Calculated properties

With r2SCAN, we obtain for WC-type MoP (11-20) (film 11.2 angstroms in thickness) a surface energy γ of 2.58 J/m^2.
With r2SCAN+D3(BJ), we obtain for a 2D slab of orthorhombic CuTe (layer number N = 1) an energy of cleavage of 0.42 J/m^2.
With PW91, we obtain for the (11-20) surface of PtCoO2 (R-3m) (8.4 Å film) a work function φ of 4.54 eV.
With SevenNet-l3i5 (machine-learned potential), we obtain for orthorhombic Ag2NiSn (1 0 0) (Pmn21, orthorhombic) (film 4.6 angstroms in thickness) a surface energy γ of 0.77 J/m^2.
With PBEsol, we obtain for the (11-20) surface of ScAl2P3 (P-6m2) (5.4 Å film) a density of states within about 0.2 eV of the Fermi energy of 0.361 states/eV per atom.
Calculations on the (100) surface of CaSn (Cmcm) (9.6 Å film) with PBE yield a density of states within about 0.2 eV of the Fermi energy of 0.753 states/eV per atom.
With PBE, we obtain for hexagonal Pb2W (0001) (P6222, hexagonal) (film 7.6 angstroms in thickness) a mean nearest-neighbour distance of 2.919 angstrom, a slab thickness between the outermost nuclei of 5.611 angstrom and a minimum nearest-neighbour distance of 2.736 angstrom.
Calculations on cubic AsB (F-43m, cubic) with PET-MAD-S 1.6 (machine-learned potential) yield a volume per atom of 13.7 Å³ per atom. Measurements on AsB (F-43m) find a volume of 13.63 Å³/atom (diffraction).
With PBE+D3(BJ), we obtain for monoclinic ordered BiSbSe0.5Te2.5 (Pm, monoclinic) an a-axis lattice constant of 7.437 angstrom, a cell parameter along the b axis of 4.287 angstrom, a unit-cell parameter c of 10.27 angstrom, a calculated density of 7.193 g/cc, a mean nearest-neighbour distance of 2.993 angstrom and a conventional unit-cell parameter β of 103.6 deg.
With PBE, we obtain for a film with its surfaces parallel to the (110) planes of FeNi (around 9 Å thick, {100} surface in the parent cubic setting, substitutional Mn on the outermost Fe sites) a density of states within about 0.2 eV of the Fermi energy of 0.883 states/eV per atom, an electron spin polarization in an energy window around EF of -48.19 % and a max. atomic spin moment ms of 3.712 μ_B.
With r2SCAN0, we obtain for cubic AlP (1 1 0) (film 15.5 angstroms in thickness) a calculated band gap of 2.77 eV. In the lab, bulk AlP (zincblende, F-43m) shows a band gap of 2.4 eV (indirect).
Calculations on a neutral W vacancy (site 2 of 3) in TaW3GeSi7 (Cm) (36-atom cell, from the pure elements) with r2SCAN+SOC (remark: doubtful: it includes the strain energy of another functional's geometry) yield an E_form of 3.55 eV.
Calculations on orthorhombic Cd3Mg2Te6Zn (C222, orthorhombic) with PBE yield a bulk elastic modulus of 36 GPa.
With EAM (force field), we obtain for orthorhombic Al2CoNi2Ti (0 1 0) (Amm2, orthorhombic) (film 6.2 angstroms in thickness) a surface energy γ of 1.36 J/m^2.
With MACE-MPA-0+D3(BJ) (machine-learned potential), we obtain for trigonal MgO6Zn5 (10-10) (P31m, trigonal) (film 9.7 angstroms in thickness) a surface energy γ of 1.25 J/m^2.
Calculations on orthorhombic ordered Hf0.5Ti0.5WO4 (0 1 0) (Cmmm, orthorhombic) (film 6.9 angstroms in thickness) with r2SCAN yield a density of states within about 0.2 eV of the Fermi energy of 0.491 states/eV per atom.